Calculated properties

Compound; Space group; System; Theory; Calculated Eg [eV]; experiment
MgCu2GeSe4; I-42m, tetragonal; -; GW (G0W0 from HSE06); 1.28; -
Rh2CuGa; Fm-3m; -; HSEsol; 0.00; -
Mg2CdO3; P-6m2, hexagonal; -; SCAN+rVV10; 1.51; -
Hg3SnSeTe3; P4/mmm, tetragonal; -; HSE06; 0.00; -
rock salt InP; Fm-3m, cubic; under uniaxial strain of -0.75% in the [111] direction; r²SCAN; 0.00; unstrained InP (F-43m): band gap 1.42 eV
BaSrMgMoO6; F-43m, cubic; at 10 GPa; HSE06; 3.52; -
Ba2Te2SeS3; Fmm2; -; HSE06; 0.00; -
C11b FeAl2; -; -; HSE06; 1.19; -
Cd4SSeTe2; Pmm2; -; LDA; 0.00; -
Sr2ScPO6; Fm-3m, cubic; -; HISS+SOC; 6.59; -
LiBaOH; P4/nmm, tetragonal; -; r2SCAN+D4; 2.78; -
Cs2Na2Mg4SbAs3; I4mm, tetragonal; biaxially strained by -3.6% in the (001) plane; LDA; 0.62; -
In4Se3S; R3m; +1% uniaxial strain along [11-20]; HSE06+D3(BJ); 1.18; -
ordered AlAs0.4Sb0.6; Imm2, orthorhombic; -; HSE06; 1.58; -
MgCd3SeTe3; Amm2, orthorhombic; -; r²SCAN; 1.18; -
n = 2 Ruddlesden–Popper Sr3Ti2O7; -; -; HSE06; 3.43; band gap 3.44 eV (powder, 295 K, diffuse reflectance)